Crystal, Symmetry, Case, Method, Remark, Result, experimental value
CoFe(110) surface, "Cmme, no. 67", 9.1 Å thick film, MACE-MPA-0 (machine-learned potential), -, specific surface energy 2.55 J m-2, -
LuO₃Y, "R3c, no. 161", -, GGA-PBEsol, doubtful: it includes the strain energy of another functional's geometry, ΔEf -3.59 eV per atom, -
MgZnO2, P3m1, "Ni substituting for Zn, 1 in 9", r2SCAN meta-GGA, -, cell parameter a 3.266 angstrom; cell length c 5.109 angstrom; ⟨d⟩ from the doped site to its 4 NNs 1.975 angstrom; ΔV/V (per-atom volumes) -0.178 %, -
MgTe₄Y₂, "P6̄m2, no. 187", "neutral Y on the Mg site (Y_Mg), 28-atom supercell", PBE0, -, theoretical largest gap near EF 1.388 eV; theoretical occupied-unoccupied gap 0.921 eV; largest atomic spin magnetic moment 0.210 μ_B, -
β-BiI, C2/m, -, PBE+D3(BJ), -, cell parameter a 14.67 angstrom; b-axis length 4.360 angstrom; cell length c 10.57 angstrom, "a = 14.386, b = 4.43, c = 10.493 Å (on the paper's own axes)"
zinc-blende GaAs, F-43m, "(110) surface, 10.2 Å film", GGA-PBE, -, ⟨dNN⟩ 2.482 angstrom; geometric slab thickness excluding atomic radii 8.628 angstrom; closest atom–atom distance 2.464 angstrom, -
C₃Hf₄N, "P4/mmm, no. 123", "Cl replacing N (Cl_N), +1.6% biaxial strain in the (001) plane, 1/4 doping", GGA-PBE, -, DOS near EF (about ±0.4 eV) 0.191 states/eV per atom, -
S₃SeZn₄(112̄0) surface, "P3m1, no. 156", 5.7 Å thick film, DFT-LDA, -, ⟨dNN⟩ 2.261 angstrom; geometric slab thickness excluding atomic radii 4.290 angstrom; closest atom–atom distance 2.217 angstrom, -
MoO₆W, "Pmn2₁, no. 31", -, r2SCAN+rVV10, -, cell parameter a 3.720 angstrom; b-axis length 13.75 angstrom; cell length c 3.833 angstrom; calculated density 6.364 g cm⁻³; ⟨dNN⟩ 1.776 angstrom; average layer-to-layer distance 6.877 angstrom, -
InScAl2O6, P21/c, -, PBEsol0, -, theoretical bandgap energy 4.12 eV, -
S₃Se₂Te₃W₄, "Pm, no. 6", "Sb replacing W (Sb_W) (next to 4 S, 2 Te and 2 W), 12.5% Sb-doped", r2SCAN+rVV10, -, cell parameter a 6.109 angstrom; b-axis length 3.417 angstrom; cell length c 13.64 angstrom; ⟨d⟩ from the doped site to its 8 NNs 2.857 angstrom; ΔV/V (per-atom volumes) 2.765 %, -
Mn₃O₈Zn₂, "P6₃mc, no. 186", -, GGA-PBEsol, -, largest atomic spin magnetic moment 2.399 μ_B, -